## BeMg3S4 [I-42m]
B3LYP results
calculated minimum direct energy gap: 5.105 eV

## Hf4Ru3Zn [P4/mmm]
DFT-PBEsol results
incompressibility: 184 GPa

## tetradymite-type Bi2Te2Se, under uniaxial strain of -0.75% in the [1-100] direction
HSE06+D3 results
unit-cell edge length a: 4.268 Å
unit cell dimension c: 30.73 Å
mass per unit volume: 7.696 g cm⁻³
average distance from each atom to its closest neighbor: 3.034 Å
min. Se–1NN distance: 3.082 Å
longest Se bond length in the first coordination shell: 3.087 Å
observed: unstrained Bi2Te2Se (R-3m): a = 4.281, c = 29.922 Å (powder X-ray diffraction); unstrained Bi2Te2Se (kawazulite, R-3m): density 8.08 g/cm³ (calculated from X-ray cell)

## CdIn2GeSb4 [I-42m]
TM results
remark: doubtful: it includes the strain energy of another functional's geometry
formation energy from the elements: 0.05 eV per atom

## Hf2Pt3Cu3 [Pmmm]
DFT (LDA) results
electronic DOS in a window of about ±0.2 eV centered on the Fermi energy: 0.710 states/eV per atom

## Sr2CdPBi [P21/m]
DFT-r2SCAN results
formation energy from the elements: -0.96 eV per atom

## Sr2CaMgCl8 [Cmmm], (100)-plane biaxial strain: +2%
MN12-SX results
calculated minimum direct energy gap: 5.743 eV

## IrPd3Ge2Si2 [P4mm]
DFT-PBEsol results
formation energy from the elements: -0.52 eV per atom

## OsTlBr6 [R-3m]
DFT-PBEsol results
remark: doubtful
effective mass of electrons: 1.03 m_e

## Mg2Pb5S5Se2 [Cm]
MGGAC results
calculated E_gap: 1.06 eV

## Rb2ZnF2I2 [I4/mmm]
DFT-PBEsol results
remark: doubtful
directionally averaged hole effective mass (harmonic mean): 1.006 m_e

## PbAgTeF [P4/nmm]
SevenNet-l3i5 (machine-learned potential) results
Hill shear modulus: 4.46 GPa
Young's modulus E in the Hill approximation: 12.92 GPa
single-crystal elastic constant C11: 65.58 GPa
single-crystal elastic constant C12: 26.14 GPa
single-crystal elastic constant C13: 35.93 GPa
single-crystal elastic constant C33: 54.18 GPa